According to MACE-MPA-0 (machine-learned potential), CdMgO8Ti4 (F-43m, no. 216) has a longitudinal speed of sound in a polycrystal of 6.643 km/s, a transverse speed of sound in a polycrystal of 2.767 km/s and an elastic Debye temperature of 410.5 K.

According to MACE-MPA-0 (machine-learned potential), CCr4N3 (Pm-3m, no. 221) (remark: not the ground state) has a longitudinal speed of sound in a polycrystal of 7.266 km/s, a transverse speed of sound in a polycrystal of 3.911 km/s and an elastic Debye temperature of 644.5 K.

At the PET-OMAD-S (machine-learned potential) level, C3NTa4 (Pm-3m, no. 221) shows a longitudinal speed of sound in a polycrystal of 5.872 km/s, a transverse speed of sound in a polycrystal of 3.200 km/s and an elastic Debye temperature of 480.5 K.

At the MEAM (force field) level, Co3Mn (Pm-3m, no. 221) shows a longitudinal speed of sound in a polycrystal of 5.778 km/s, a transverse speed of sound in a polycrystal of 2.916 km/s and an elastic Debye temperature of 435.4 K.

According to MACE-MPA-0 (machine-learned potential), C4Hf3Ti (Pm-3m, no. 221) has a longitudinal speed of sound in a polycrystal of 7.011 km/s, a transverse speed of sound in a polycrystal of 4.275 km/s and an elastic Debye temperature of 611.8 K.

According to GFN1-xTB (tight binding), fcc Ir (Fm-3m) has a longitudinal speed of sound in a polycrystal of 4.121 km/s, a transverse speed of sound in a polycrystal of 2.265 km/s and an elastic Debye temperature of 303.1 K. As measured, it has a longitudinal speed of sound of 5.38 km/s (298 K), a transverse speed of sound of 3050 m/s, or 3.05 km/s (fcc) and a Debye temperature of 425 K (fcc, 0 K).

At the SevenNet-0 (machine-learned potential) level, half-Heusler titanium cobalt antimonide shows a longitudinal speed of sound in a polycrystal of 4.606 km/s, a transverse speed of sound in a polycrystal of 2.123 km/s and an elastic Debye temperature of 276.3 K. When it is measured, the longitudinal speed of sound is 5.691 km/s (half-Heusler, ceramic), the transverse speed of sound is 3.23 km/s (half-Heusler, ceramic) and the Debye temperature is 417 K (half-Heusler, from elastic constants, sound velocity measurement).

At the PET-OMAD-S (machine-learned potential) level, barium (Im-3m, no. 229) shows a longitudinal speed of sound in a polycrystal of 1.926 km/s, a transverse speed of sound in a polycrystal of 1.177 km/s and an elastic Debye temperature of 99.75 K. Measurements on it find a longitudinal speed of sound of 2080 m/s (bcc, 293 K), a transverse speed of sound of 1160 m/s (W type (bcc)) and a Debye temperature of 110 K (low temperature).

At the LDA level, CdHg3Te4 (P-43m, no. 215) shows a longitudinal speed of sound in a polycrystal of 3.027 km/s, a transverse speed of sound in a polycrystal of 1.355 km/s and an elastic Debye temperature of 141.0 K.

At the PET-MAD-S 1.6 (machine-learned potential) level, AgS (F-43m, no. 216) shows a longitudinal speed of sound in a polycrystal of 3.891 km/s, a transverse speed of sound in a polycrystal of 1.161 km/s and an elastic Debye temperature of 139.4 K.

According to EAM (force field), copper (Fm-3m, no. 225) has a longitudinal speed of sound in a polycrystal of 4.752 km/s, a transverse speed of sound in a polycrystal of 2.317 km/s and an elastic Debye temperature of 340.2 K. When it is measured, the longitudinal speed of sound is 4.76 km/s (polycrystal, 295 K), the transverse speed of sound is 2.325 km/s (polycrystal, 295 K) and the Debye temperature is 343 K (calorimetric, low temperature).

According to LAK, bcc iron (Im-3m, no. 229) (remark: doubtful) has a longitudinal speed of sound in a polycrystal of 5.721 km/s, a transverse speed of sound in a polycrystal of 3.008 km/s and an elastic Debye temperature of 430.5 K. Measurements on it find a longitudinal speed of sound of 5.85 km/s (293 K, isotropic solid), a transverse speed of sound of 3240 m/s (293 K) and a Debye temperature of 470 K (compiled low-temperature limit).

According to CHGNet 0.3.0 (machine-learned potential), MgVO3 (Pm-3m) has a longitudinal speed of sound in a polycrystal of 8.064 km/s, a transverse speed of sound in a polycrystal of 3.465 km/s and an elastic Debye temperature of 524.6 K.

According to EAM (force field), AlCo2Fe (Fm-3m, no. 225) has a longitudinal speed of sound in a polycrystal of 6.163 km/s, a transverse speed of sound in a polycrystal of 3.087 km/s and an elastic Debye temperature of 448.4 K.

According to PBE, AlCuTi2 (Pmmm, no. 47) has a longitudinal speed of sound in a polycrystal of 6.105 km/s, a transverse speed of sound in a polycrystal of 3.244 km/s and an elastic Debye temperature of 435.0 K.

According to SevenNet-0 (machine-learned potential), rock-salt lithium chloride (Fm-3m, no. 225) has a longitudinal speed of sound in a polycrystal of 5.873 km/s, a transverse speed of sound in a polycrystal of 3.276 km/s and an elastic Debye temperature of 422.8 K. Experimentally, LiCl (Fm-3m) has a longitudinal speed of sound of 5.26 km/s (NaCl structure, polycrystal, derived from elastic constants and density, VRH average), a transverse speed of sound of 3.058 km/s (298 K) and a Debye temperature of 422 K (calorimetric, low-temperature limit).

According to PET-OMat-S+D3(BJ) (machine-learned potential), cesium sodium indium chloride (Fm-3m, no. 225) has a longitudinal speed of sound in a polycrystal of 3.378 km/s, a transverse speed of sound in a polycrystal of 1.946 km/s and an elastic Debye temperature of 208.0 K.

According to PET-OMAD-S (machine-learned potential), Ag3Bi (Pm-3m) has a longitudinal speed of sound in a polycrystal of 3.165 km/s, a transverse speed of sound in a polycrystal of 1.431 km/s and an elastic Debye temperature of 178.2 K.

According to MACE-MPA-0 (machine-learned potential), zinc-blende copper(I) chloride has a longitudinal speed of sound in a polycrystal of 3.455 km/s, a transverse speed of sound in a polycrystal of 1.510 km/s and an elastic Debye temperature of 186.9 K. In the lab, CuCl (F-43m) shows a longitudinal speed of sound of 3.512 km/s (zincblende, Hill average from single-crystal stiffnesses, ultrasonic pulse), a transverse speed of sound of 1.456 km/s (zincblende, Hill average from single-crystal stiffnesses, ultrasonic pulse) and a Debye temperature of 240 K (sphalerite, 300 K).

At the MACE-MPA-0 (machine-learned potential) level, FeGeV6 (Pm-3, no. 200) shows a longitudinal speed of sound in a polycrystal of 6.141 km/s, a transverse speed of sound in a polycrystal of 3.389 km/s and an elastic Debye temperature of 481.5 K.

According to SevenNet-0 (machine-learned potential), ThSn3 (Pm-3m) (on the lattice of ThRh3) has a longitudinal speed of sound in a polycrystal of 4.829 km/s, a transverse speed of sound in a polycrystal of 2.431 km/s and an elastic Debye temperature of 311.2 K.

At the PET-MAD-S 1.6 (machine-learned potential) level, B2 AuY (Pm-3m, no. 221) shows a longitudinal speed of sound in a polycrystal of 3.424 km/s, a transverse speed of sound in a polycrystal of 1.729 km/s and an elastic Debye temperature of 202.0 K.

At the MACE-MPA-0 (machine-learned potential) level, pyrochlore Lu2Ge2O7 (Fd-3m) shows a longitudinal speed of sound in a polycrystal of 6.575 km/s, a transverse speed of sound in a polycrystal of 3.722 km/s and an elastic Debye temperature of 554.1 K.

At the PET-MAD-S 1.6 (machine-learned potential) level, cesium hexafluorosilicate (Fm-3m, no. 225) shows a longitudinal speed of sound in a polycrystal of 2.728 km/s, a transverse speed of sound in a polycrystal of 1.302 km/s and an elastic Debye temperature of 162.1 K.